* MnRhIr6 (space group Fmmm): PBEsol electron spin polarization in an energy window around EF 3.79 %, maximum atom-resolved spin moment 2.328 μB
* AuCu3-type GdSn₃: HSE06 (remark: not the ground state; doubtful) electron spin polarization in an energy window around EF -5.53 %
* Ni4Au5 (space group I4/mmm): LDA (remark: doubtful) electron spin polarization in an energy window around EF -28.70 %
* CrRu5Si4 (space group P4/mmm): AM05 (remark: not the ground state; doubtful) electron spin polarization in an energy window around EF 25.41 %
* hexagonal Mn₆NiBi₂ (space group P-62m), (10-10) in-plane biaxial strain of -3%, no out-of-plane cell relaxation: rev-vdW-DF2 (remark: doubtful) electron spin polarization in an energy window around EF 23.99 %
* tetragonal Cr₂Co₃ (space group I4/mmm), under an applied pressure of 10 GPa: PBEsol (remark: doubtful) electron spin polarization in an energy window around EF -11.19 %, maximum atom-resolved spin moment 0.202 μB
* SrRh2O6 (space group P-31m): r²SCAN electron spin polarization in an energy window around EF -92.30 %, maximum atom-resolved spin moment 0.992 μB
* Y2V2O7 (space group Fd-3m), at 1.5 GPa: PBEsol electron spin polarization in an energy window around EF 97.71 %, maximum atom-resolved spin moment 1.003 μB
* tetragonal UMn₂Sn₂ (space group I4/mmm): MS0 (remark: not the ground state) electron spin polarization in an energy window around EF 1.41 %, maximum atom-resolved spin moment 3.423 μB
* hexagonal CaMg₆Pr (space group P-6m2): PBEsol electron spin polarization in an energy window around EF 61.19 %, maximum atom-resolved spin moment 2.154 μB
* Co4IrAl5 (space group P4/mmm): MS-B86bl (remark: doubtful) electron spin polarization in an energy window around EF -6.38 %, maximum atom-resolved spin moment 0.450 μB
* orthorhombic CaEuFe₄Si₄ (space group Cmmm), (010) in-plane biaxial strain of -3%, no out-of-plane cell relaxation: SCAN+rVV10 electron spin polarization in an energy window around EF -11.00 %, maximum atom-resolved spin moment 6.453 μB
* hexagonal CaAu₃Ni₂ (space group P6/mmm), in the BaAu₃Ni₂ lattice: r2SCAN+rVV10 electron spin polarization in an energy window around EF -42.58 %, maximum atom-resolved spin moment 0.320 μB
* cubic VCrMnGe (space group F-43m), under uniaxial strain of -2.4% in the [110] direction: WC (remark: doubtful: differences from other cells or methods may come from unequal k-meshes, smearings or other settings) electron spin polarization in an energy window around EF -57.43 %, maximum atom-resolved spin moment 1.199 μB, magnetocrystalline anisotropy energy (positive for an easy axis) -0.003 meV/atom, magnetocrystalline anisotropy energy per unit volume (positive values favor an easy axis) -0.046 MJ/m³
* Mo4GaTe4Se4 (space group F-43m), +1.5% biaxial strain in the (001) plane: PBEsol (remark: doubtful: the smearing may have much effect on the result) electron spin polarization in an energy window around EF -6.75 %, maximum atom-resolved spin moment 0.168 μB
* cubic PbTi₂ZrO₆ (space group Fm-3m), under an applied pressure of 8 GPa: optB86b-vdW electron spin polarization in an energy window around EF 42.62 %
* tetragonal OsPd₈ (space group I4/mmm): r²SCAN electron spin polarization in an energy window around EF -0.86 %, shear modulus (VRH average) 66.78 GPa, VRH-averaged elastic modulus E 180.0 GPa, single-crystal elastic constant C11 301.4 GPa, single-crystal elastic constant C12 116.5 GPa, single-crystal elastic constant C13 171.6 GPa
* trigonal Ce₂AgAuSi₂ (space group P3m1), under uniaxial strain of -3% in the [1-100] direction: PBEsol electron spin polarization in an energy window around EF 71.97 %, maximum atom-resolved spin moment 0.721 μB, energy relative to the unstrained structure 7.784 meV/atom, σ (uniaxial, tension positive) -3.866 GPa
* tetragonal CeAu₂Si₂ (space group I4/mmm): PBEsol electron spin polarization in an energy window around EF 71.67 %, maximum atom-resolved spin moment 0.550 μB [observed: ordered moment = 1.29 μB (for Ce, 5 K, ordered moment of the A-type antiferromagnet)]
* La2Ni3MnGe4 (space group P-4m2): MS-B86bl (remark: doubtful) electron spin polarization in an energy window around EF 2.24 %
* hexagonal Ni₈AgAu₃ (space group P-6m2): r²SCAN (remark: doubtful: two programs disagree under PBEsol) electron spin polarization in an energy window around EF -70.79 %
* KTlRuF6 (space group F-43m): WC electron spin polarization in an energy window around EF -100 %, maximum atom-resolved spin moment 1.503 μB
* PuAl2 (space group Fd-3m): LDA (remark: not the ground state) electron spin polarization in an energy window around EF 74.68 %, maximum atom-resolved spin moment 4.949 μB
* tetragonal Mg₅Pd₄Fe (space group P4/mmm): HSE06 electron spin polarization in an energy window around EF -6.58 %, maximum atom-resolved spin moment 3.205 μB